Simulation summary

crystal; space group; case; method; remark; result; observed
MoP; P6_3/mmc; -; rev-vdW-DF2; -; N(E) within ~0.4 eV of EF 0.440 states/eV per atom; -
HfZrNb2O8; P-4m2; +3% biaxial strain in the (001) plane, other dimensions held; WC; doubtful; N(E) within ~0.4 eV of EF 0.502 states/eV per atom; -
Ga5In5NiLa2; I-4m2; +0.8% isotropic strain within the (001) plane; PBE; -; "N(E) within ~0.4 eV of EF 0.385 states/eV per atom; energy relative to the unstrained structure 0.958 meV atom⁻¹; average of the two in-plane principal stresses (tension taken as positive) 0.768 GPa"; -
LaCa3Ge8; P-4m2; -0.5% isotropic strain within the (100) plane; PBE; -; "N(E) within ~0.4 eV of EF 0.332 states/eV per atom; energy relative to the unstrained structure 0.447 meV atom⁻¹; average of the two in-plane principal stresses (tension taken as positive) -0.510 GPa"; -
MnTe; Fm-3m; treated as non-magnetic; PBEsol; -; "N(E) within ~0.4 eV of EF 2.501 states/eV per atom; total energy relative to the ferromagnetically initialized calculation 1197 meV per Mn atom"; -
Ta3HfSi8; Amm2; -; PBE; -; N(E) within ~0.4 eV of EF 0.421 states/eV per atom; -
VTaN2; P-6; -; PBEsol; -; N(E) within ~0.4 eV of EF 0.228 states/eV per atom; -
SnMn3N; R-3m; +2.4% isotropic strain within the (0001) plane; PW91; -; "N(E) within ~0.4 eV of EF 0.669 states/eV per atom; largest atomic spin magnetic moment 2.642 μ_B"; unstrained SnMn3N (Pm-3m): ordered moment 2.5 μB (powder, for Mn, 250 K, neutron diffraction)
Ni3Pd4; R-3m; in the ferromagnetic phase; PBE; -; "N(E) within ~0.4 eV of EF 1.419 states/eV per atom; spin polarisation near the Fermi level -54.10 %; largest atomic spin magnetic moment 0.912 μ_B"; -
ZnSnS2; P4mm; at 2 gigapascals; vdW-DF; doubtful; N(E) within ~0.4 eV of EF 0.184 states/eV per atom; -
AuLiSb; P4_222; -; LDA; -; N(E) within ~0.4 eV of EF 0.408 states/eV per atom; -
Cu5Mo; P6_322; -; LDA; doubtful: the average over energy may be far from the value at the Fermi level itself, and can even change the other way; N(E) within ~0.4 eV of EF 0.764 states/eV per atom; -
Al2B4N5P; P3m1; -; rVV10; -; N(E) within ~0.4 eV of EF 0.194 states/eV per atom; -
Sn4La3; Cmcm; -; PBE+D3(BJ); -; N(E) within ~0.4 eV of EF 0.495 states/eV per atom; -
SnCSi2Te8; P3m1; -; LDA; -; N(E) within ~0.4 eV of EF 0.739 states/eV per atom; -
TiNb3Se8; C2/m; -; PBE; -; N(E) within ~0.4 eV of EF 0.640 states/eV per atom; -
Mo2WTaSe8; Cm; +2.25% [001] uniaxial strain; PBE+D3(BJ); doubtful; N(E) within ~0.4 eV of EF 0.266 states/eV per atom; -
Sn6Ge5Si; Cm; -; PW91; -; N(E) within ~0.4 eV of EF 0.096 states/eV per atom; -
VGe2Sb; P3m1; -; r2SCAN+D3(BJ); -; N(E) within ~0.4 eV of EF 0.581 states/eV per atom; -
CuInO; C2/c; at 5 gigapascals; SCAN; doubtful: the average over energy may be far from the value at the Fermi level itself, and can even change the other way; N(E) within ~0.4 eV of EF 0.172 states/eV per atom; -
ReMoS4; Pmma; at 2 GPa; r2SCAN; -; N(E) within ~0.4 eV of EF 0.388 states/eV per atom; -
Zn8PtV3; P4/mmm; -; r2SCAN; not the ground state; "N(E) within ~0.4 eV of EF 0.476 states/eV per atom; spin polarisation near the Fermi level -35.88 %; largest atomic spin magnetic moment 1.784 μ_B"; -
klockmannite CuSe; -; +2.4% isotropic strain within the (0001) plane; PBEsol; -; N(E) within ~0.4 eV of EF 0.362 states/eV per atom; -
RuSc5N6; P-3m1; -; PBEsol; -; N(E) within ~0.4 eV of EF 0.282 states/eV per atom; -